Calculated properties

NbLaCa2O6 (#14), under uniaxial strain of +0.5% in the [001] direction by HSE06 -> calculated band gap 4.83 eV
BiKSeTe (#160) by LAK -> calculated Eg (direct) 1.756 eV
PbCsBr3 (#127), under uniaxial strain of -2% in the [100] direction by PBEsol -> strain energy 0.629 meV per atom, uniaxial stress (tension positive) -0.245 GPa
NiTa (#221) by MACE-MPA-0 (machine-learned potential) -> atomic volume 14.4 Å³/atom
CoMoSi (#216) by PET-OMat-S (machine-learned potential) -> ΘD (elastic) 420.7 K
Zn2SiO4-V (#74) by HSE06 -> lattice constant a 5.752 angstrom, unit cell dimension b 11.53 angstrom, c-axis length 8.433 angstrom, ρ 5.295 g/cc, mean nearest-neighbor separation 1.791 angstrom, shortest Si–X distance (X in the first shell) 1.635 angstrom [observed: a = 5.74, b = 11.507, c = 8.396 Å (diffraction, on the paper's own axes), density = 5.34 g/cm³ (beta (modified spinel))]
CdRb2GeSe4 (#82) by HSE06 -> lattice constant a 7.705 angstrom, c-axis length 8.898 angstrom, ρ 4.224 g/cc, mean nearest-neighbor separation 2.688 angstrom, shortest Cd–X distance (X in the first shell) 2.664 angstrom, maximum distance from Cd to its first-shell neighbors 2.664 angstrom
LaPtGe2Si (I4mm) by HISS (remark: without LO-TO splitting) -> ω_max(Γ) 370 cm⁻¹
PbTiSr2O6 (#148) by PBEsol -> static dielectric constant κ 76.6
MnFe2Pd2Ni7 (Pmm2), +3% biaxial strain in the (001) plane by rMS-RPBEl -> density of states N(E) averaged over approximately EF ± 0.4 eV 0.639 states/eV per atom, electron spin polarization in an energy window around EF -50.56 %, maximum local spin moment 3.662 μB
Pd3Au8 (C2/m) by EAM (force field) (remark: without LO-TO splitting) -> ω_max(Γ) 147 cm⁻¹
LaScO3 (P3m1) by LDA -> atomic volume 13.1 Å³/atom [observed: LaScO3 (Pnma): volume = 13.31 Å³/atom (diffraction)]
CsIF2 (#194) by BEEF-vdW -> average electron effective mass 0.93 mₑ
SbB2NAs2 (#44), at 1 GPa by r²SCAN+D3(BJ) -> density of states N(E) averaged over approximately EF ± 0.2 eV 0.218 states/eV per atom
YLiO2 (#129), in the LiBiO2 lattice by HSE06+D3 -> calculated band gap 3.32 eV
MnNi5Al (P4/mmm) by r2SCAN (remark: not the ground state; doubtful) -> bulk modulus B 154 GPa
Al3MnY3SiGe (#174), antiferromagnetic order between adjacent (10-10) planes by r2SCAN (remark: doubtful: it includes the strain energy of another functional's geometry) -> E − EFM (FM-initialized reference) 7.45 meV per Mn atom
PtRhCr2 (#65), in the V2RhPt lattice by r2SCAN -> bulk modulus B 177 GPa
ZrTa2C3 (I4/mmm), +2.4% uniaxial strain along [100], other dimensions held by SevenNet-0 (machine-learned potential) -> strain energy 9.742 meV per atom, uniaxial stress (tension positive) 10.79 GPa
TiAg2Rb2Se4 (#21) by PBEsol -> enthalpy of formation -0.91 eV per atom
Sn6NiCo (#148) by PBEsol -> density of states N(E) averaged over approximately EF ± 0.2 eV 0.610 states/eV per atom
Ni3Mg2Ba (#123) by r2SCAN -> calculated band gap 0.00 eV
NbZr2Si2 (#127), under uniaxial strain of -3.6% in the [110] direction by PBEsol -> atomic volume 17.0 Å³/atom
CuLaCa2Se4 (#65) by PET-OMAD-S (machine-learned potential) (remark: without LO-TO splitting) -> ω_max(Γ) 248 cm⁻¹
Hf2InRbO6 (#123) by MACE-MPA-0 (machine-learned potential) -> Voigt–Reuss–Hill shear modulus 68.55 GPa, VRH-averaged elastic modulus E 174.1 GPa, stiffness matrix element C11 249.4 GPa, stiffness matrix element C12 74.38 GPa, stiffness matrix element C13 45.96 GPa, stiffness matrix element C33 302.8 GPa
phenanthrene (C14H10), at 4 GPa by r²SCAN+D3(BJ) (remark: without LO-TO splitting) -> ω_max(Γ) 3261 cm⁻¹ [observed: C14H10 (P21) at ambient pressure: highest zone-centre phonon = 3088 cm⁻¹ (295 K, Raman scattering)]
Al4CoRu3La2 (#115) by optB88-vdW (remark: doubtful: it includes the strain energy of another functional's geometry) -> enthalpy of formation -0.48 eV per atom
YLuO4 (#8) by MACE-MPA-0 (machine-learned potential) (remark: without LO-TO splitting) -> ω_max(Γ) 888 cm⁻¹
NiPt2Co2Fe5 (#99) by PBEsol -> enthalpy of formation -0.07 eV per atom
SiPdGe (Pnma) by PET-OMat-S (machine-learned potential) -> atomic volume 17.4 Å³/atom
PtNbTe4 (#10) by r²SCAN+rVV10 -> calculated band gap 0.00 eV
Y4GeBiSe2 (#65) by PET-OMAD-S (machine-learned potential) -> atomic volume 25.3 Å³/atom